Computed values

tetragonal Si$_5$C$_3$Ge$_2$ in No. 119, +1.6% (001) biaxial strain
functional: DFT-PBEsol
volume: 14.0 Å³/atom

rhombohedral Au$_4$InBi in No. 146
functional: PET-OMat-S (machine-learned potential)
volume: 21.3 Å³/atom

orthorhombic Ru$_4$IrNi$_3$ in No. 42, -3% (010) biaxial strain
functional: DFT-r2SCAN
volume: 12.2 Å³/atom

orthorhombic WTiSi$_2$ in No. 26, +1% (001) biaxial strain
functional: DFT-PBEsol
volume: 14.3 Å³/atom

InGaAlAs3 in P3m1
functional: DFT-PBE
volume: 26.1 Å³/atom

PtPdNi2Si2 in P3m1
functional: rSCAN
volume: 13.4 Å³/atom

orthorhombic W$_2$IrAg in No. 25, at a pressure of 3 GPa
functional: MACE-MPA-0 (machine-learned potential)
volume: 15.4 Å³/atom

monoclinic Zr$_2$TiPtSi$_4$ in No. 6
functional: DFT-r2SCAN
volume: 16.1 Å³/atom

In3GaTe3Se in Immm, +2.4% uniaxial strain along [100]
functional: PET-OMAD-S (machine-learned potential)
volume: 27.2 Å³/atom

monoclinic Ni$_8$GeSi$_7$ in No. 6, +4.5% strain applied along the [100] axis
functional: GFN1-xTB (tight binding)
remark: doubtful: it relaxed to a cell whose proportions differ from the given one's by over 8%
volume: 13.9 Å³/atom

monoclinic WRu$_3$O$_8$ in No. 10
functional: DFT (LDA)
volume: 10.4 Å³/atom

lonsdaleite germanium
functional: CHGNet 0.3.0 (machine-learned potential)
volume: 23.9 Å³/atom
measured: Ge (Fd-3m): volume 22.63 Å³/atom (diffraction)

monoclinic WMo$_3$SeTe$_7$ in No. 6, +0.8% (001) biaxial strain
functional: rev-vdW-DF2
volume: 25.2 Å³/atom

trigonal WSSe in No. 164, +2% (0001) biaxial strain
functional: GFN1-xTB (tight binding)
volume: 18.5 Å³/atom

trigonal Ga$_5$AlP$_5$Sb in No. 156
functional: PET-OMat-S (machine-learned potential)
volume: 22.2 Å³/atom

NbTiLaKO6 in F-43m, #216, -0.8% [111] uniaxial strain
functional: PET-MAD-S 1.6 (machine-learned potential)
volume: 12.4 Å³/atom

CsLaZr2O6 in Amm2, -1% uniaxial strain along [010]
functional: SevenNet-l3i5 (machine-learned potential)
volume: 15.1 Å³/atom

Sn3GeSi2N8 in Pm, -1.5% uniaxial strain along [010]
functional: PET-OMat-S (machine-learned potential)
volume: 13.7 Å³/atom

trigonal GaAl$_2$P$_2$N in No. 156
functional: DFT-PBEsol
volume: 16.7 Å³/atom

hexagonal ScMn$_6$Ge$_6$ in No. 191, +3% strain applied along the [1$\bar{1}$00] axis
functional: DFT-PBE
volume: 14.4 Å³/atom
measured: unstrained ScMn6Ge6 (P6/mmm): volume 14.33 Å³/atom (diffraction)

monoclinic In$_5$AlSb$_6$ in No. 8
functional: DFT-PBE
volume: 35.3 Å³/atom

face-centered cubic mercury
functional: optB88-vdW
volume: 30.6 Å³/atom
measured: Hg (P21/c): volume 45.13 Å³/atom (diffraction)

rhombohedral SnHfO$_3$ in No. 148
functional: r²SCAN+rVV10
volume: 16.9 Å³/atom

Cd3S2Se in P3m1, -2% biaxial strain in the (10-10) plane
functional: PET-OMAD-S (machine-learned potential)
volume: 25.4 Å³/atom

CaMg2Sb2 in P-3m1, -1.2% uniaxial strain along [1-100]
functional: DFT-PBE
volume: 28.7 Å³/atom
measured: unstrained CaMg2Sb2 (P-3m1): volume 28.51 Å³/atom (diffraction)

orthorhombic ZrTaSi$_4$ in No. 22, +3% strain applied along the [001] axis
functional: PET-MAD-S 1.6 (machine-learned potential)
volume: 15.5 Å³/atom

tetragonal SrMgTe$_2$ in No. 123
functional: r²SCAN+rVV10
volume: 32.4 Å³/atom

tetragonal Fe$_5$Co$_3$Ni$_2$ in No. 123
functional: DFT-PBEsol
volume: 11.0 Å³/atom

tetragonal NbTlAlAs$_2$ in No. 115
functional: DFT-PBE
volume: 25.1 Å³/atom

cubic NiS (nickel(II) sulfide) in No. 225
functional: PET-OMat-S (machine-learned potential)
volume: 13.2 Å³/atom
measured: NiS (R3m): volume 13.96 Å³/atom (diffraction)

tetragonal LiNbO$_3$ (lithium niobate) in No. 99
functional: DFT-PBEsol
volume: 12.4 Å³/atom
measured: LiNbO3 (R3c): volume 10.62 Å³/atom (293 K, diffraction)

orthorhombic Ta$_2$Se$_5$ in No. 25
functional: DFT-PBE
volume: 26.6 Å³/atom